Calculations on Zr2RhAu3 in #123 with r2SCAN yield a V/N of 18.3 Å^3/atom. With r2SCAN, we obtain for K4IrO5 in #79 a V/N of 17.4 Å^3/atom. Calculations on In3CrF6 in Pmn21 with r²SCAN+U yield a V/N of 18.3 Å^3/atom. With HSE06, we obtain for DyZnPO in #166 a V/N of 16.5 Å^3/atom. Calculations on chalcopyrite silver aluminum disulfide in #122 with r2SCAN yield a V/N of 21.2 Å^3/atom. In the lab, it shows a volume of 20.80 Å³/atom (diffraction). Calculations on NbVSi4 in #3 with r2SCAN yield a V/N of 13.6 Å^3/atom. With HSE06, we obtain for AgMn4O8 in #8 a V/N of 10.6 Å^3/atom. With PBEsol, we obtain for Hg3BeS4 in #121 a V/N of 21.9 Å^3/atom. With r2SCAN, we obtain for LaBiTe in P4/nmm a V/N of 33.0 Å^3/atom. Calculations on TiGeSb in #129 with r2SCAN yield a V/N of 18.8 Å^3/atom. As measured, it has a volume of 18.76 Å³/atom (295 K, diffraction). Calculations on pavonite (AgBi3S5) with HSE06 yield a V/N of 25.2 Å^3/atom. Measurements on it find a volume of 24.56 Å³/atom (293 K, diffraction). Calculations on Cu5Zn8 in I-43m with r²SCAN+rVV10 yield a V/N of 12.7 Å^3/atom. In experiments on it, the volume is 13.46 Å³/atom (diffraction). With HSEsol, we obtain for Pb11CdSn4Te16 in Cm (no spin) a V/N of 32.4 Å^3/atom. With r2SCAN, we obtain for RbCuO in #139 a V/N of 21.8 Å^3/atom. Experiment gives it a volume of 22.04 Å³/atom (diffraction). Calculations on MnFeAs in #189 with r2SCAN yield a V/N of 14.2 Å^3/atom. Experimentally, MnFeAs (P-62m) has a volume of 13.38 Å³/atom (diffraction). Calculations on Pt9Zn2Sb in P4/mmm with r2SCAN yield a V/N of 15.4 Å^3/atom. Calculations on PbNi2F6 in #162 with r²SCAN+U yield a V/N of 14.2 Å^3/atom. Calculations on Nb2Cr2C3 in #63 with r2SCAN yield a V/N of 10.8 Å^3/atom. With HSE06, we obtain for lanthanum zirconium oxide in #36 a V/N of 14.8 Å^3/atom. Experimentally, La2Zr2O7 (Fd-3m) has a volume of 14.35 Å³/atom (diffraction). With r²SCAN+rVV10, we obtain for In8Se12S3 in #15 a V/N of 27.2 Å^3/atom. Calculations on HfPd2 in #139 with r2SCAN yield a V/N of 16.8 Å^3/atom. Calculations on Ca7CdSn16O40 in #42 with HSE06 yield a V/N of 14.2 Å^3/atom. With r2SCAN, we obtain for Pb2Pa2O7 in Fd-3m a V/N of 17.0 Å^3/atom. With r²SCAN+rVV10, we obtain for C5N4 in #161 a V/N of 13.8 Å^3/atom.